Simulation summary

ZrSiCSn (P3m1)
functional: MACE-MPA-0 (machine-learned potential)
average volume per atom: 17 Å³/atom

ordered Ge0.75Si0.25O2 (C2/m), uniaxial strain ε = -0.8% along [100]
functional: GGA-PBEsol
computed VBM–CBM gap: 2.3 eV

SrHfZn6Ge3 (P-6)
functional: PET-OMat-S (machine-learned potential)
elastic stiffness c44: 34.84 GPa

Tl2Ga2SbBi3 (Pm)
functional: GGA-PBEsol
heat of formation: 0.1 eV atom⁻¹

ordered TiS0.5Se1.5 (P3m1)
functional: optB88-vdW
average volume per atom: 22 Å³/atom

HfSiO4 (P2)
functional: PET-MAD-S 1.6 (machine-learned potential)
average volume per atom: 16 Å³/atom
measured: HfSiO4 (I41/amd): volume 10.73 Å³/atom (diffraction)

WMo2 (C2/m), biaxially strained by +2% in the (001) plane, cell otherwise fixed
functional: PET-OMAD-S (machine-learned potential)
energy difference ΔE with respect to the unstrained lattice: 22.46 meV per atom
mean biaxial stress (tension positive): 11.12 GPa

AuInO2 (R-3m)
functional: MACE-MPA-0 (machine-learned potential)
remark: without LO-TO splitting
highest optical phonon frequency at Γ: 532 1/cm